rhombohedral AlMgAsSe (R3m) was studied in AFQMC, where its atomization energy per atom equals 3.689 eV/atom.

rhombohedral Rh3IrCaSr (R3m) (+1% isotropic strain within the (11-20) plane) was studied in r²SCAN, where its lattice constant c equals 13.12 angstrom, its crystal density equals 9.363 g cm⁻³, its mean NN distance equals 2.833 angstrom, its shortest bond length from Ca to its first coordination sphere equals 3.128 angstrom, its maximum distance from Ca to its first-shell neighbors equals 3.333 angstrom and its ε⊥ (normal to the (11-20) plane) equals -0.917 %.

Within DFT-LDA, monoclinic TaBiPb2O6 (C2/m) (remark: doubtful: it includes the strain energy of another functional's geometry) is found to have a ΔHf of -2.0 eV/atom.

Within HSE, monoclinic CrNbMo2W2C6 (Cm) is found to have a calculated electronic band gap of 0.0 eV.

Within GGA-PBEsol, tetragonal Mo5Sb4 (I4/m) is found to have a ΔHf of 0.0 eV/atom.

CaS2C2O6F6 (R-3) (-1.2% biaxial strain in the (0001) plane) was studied in PET-OMat-S+D3(BJ) (machine-learned potential), where its volume equals 15 Å^3/atom.

orthorhombic Au2SrGeO4 (I222) (-3% uniaxial strain parallel to [010]) was studied in r²SCAN, where its calculated electronic band gap equals 0.4 eV.

Within rVV10, monoclinic C14H4S12 (P2_1) (-2.4% uniaxial deformation along [100], cell otherwise fixed) (remark: doubtful: the cell isn't fully relaxed) is found to have a calculated electronic band gap of 1.0 eV.

BeCu2SiTe4 (I-42m) was studied in MACE-MPA-0 (machine-learned potential), where its wavenumber of the lowest-lying optical phonon at the Brillouin zone centre (negative if imaginary) equals 67.66 cm⁻¹.

Within OFR2, tetragonal CuUAs2 (P4/nmm) is found to have a N(E) within ~0.2 eV of EF of 0.995 states/eV per atom, a spin polarization around the Fermi energy of 73.66 % and a maximum local spin moment of 2.100 Bohr magnetons.

rhombohedral Ir6WMoGe8 (R3) was studied in MACE-MPA-0 (machine-learned potential), where its C44 equals 36.02 GPa, its νH equals 0.274, its longitudinal acoustic velocity (polycrystalline average) equals 2.846 km/s, its transverse acoustic velocity vT in polycrystalline form equals 1.589 km/s and its Debye temperature from elastic wave velocities equals 213.0 K.

MgAl2Nb6C3 (Cm) (Cm order with 33% unlike pairs) was studied in r²SCAN, where its volume equals 15 Å^3/atom.

Within PET-OMat-S (machine-learned potential), rhombohedral Ni3Cu3C2 (R32) is found to have a volume of 10 Å^3/atom.

Within rev-vdW-DF2, Ta5Al (C2/m) is found to have a N(E) within ~0.2 eV of EF of 0.828 states/eV per atom.

Within r²SCAN+D3(BJ), triclinic C8H10N14O4 (P-1) (+1% isotropic strain within the (001) plane) is found to have a volume of 10 Å^3/atom. Experiment gives unstrained C8H10N14O4 (P-1) a volume of 9.96 Å³/atom (150 K, diffraction).

tetragonal ordered Al0.8Ga0.2As (I-4) was studied in GGA-PBEsol, where its calculated Eg (direct) equals 1.600 eV.

monoclinic MnCuTl2Cl6 (C2/m) (ferromagnetic alignment) was studied in r²SCAN, where its volume equals 23 Å^3/atom.

tetragonal Zn2Ni9Fe (P4/mmm) (-1% isotropic strain within the (001) plane) was studied in GGA-PBEsol, where its N(E) within ~0.4 eV of EF equals 1.061 states/eV per atom, its spin polarization around the Fermi energy equals -31.68 %, its maximum local spin moment equals 2.614 Bohr magnetons, its total energy per atom referenced to zero strain equals 1.561 meV/atom and its direction-averaged in-plane stress σip (positive for tension) equals -2.382 GPa.

Within GGA-PBEsol, tetragonal GaMnGe (P4/nmm) (-2% isotropic strain within the (001) plane) (remark: doubtful) is found to have a total energy per atom referenced to zero strain of 10.61 meV/atom.

SrCu6As2 (P4/mmm) was studied in PET-OMAD-S (machine-learned potential) (remark: without LO-TO splitting), where its highest optical phonon frequency at Γ equals 249 cm⁻¹.

orthorhombic Ta2O5 (Pmmn) was studied in LC-ωPBE, where its calculated Eg (direct) equals 9.444 eV. When Ta2O5 (Amm2) is measured, the band gap is 4.0 eV (powder, diffuse reflectance).

Within LAK, monoclinic CdAg2SiS3Te (Cm) (+2.4% isotropic strain within the (001) plane) is found to have a calculated Eg (direct) of 1.129 eV.

Within GGA-PBEsol, LiAlC4N4 (P-43m) is found to have a bulk modulus B of 25 GPa.

Within GGA-PBEsol, tetragonal PbLi2MgS4 (I-42m) is found to have a wavenumber of the lowest-lying optical phonon at the Brillouin zone centre (negative if imaginary) of 89.45 cm⁻¹.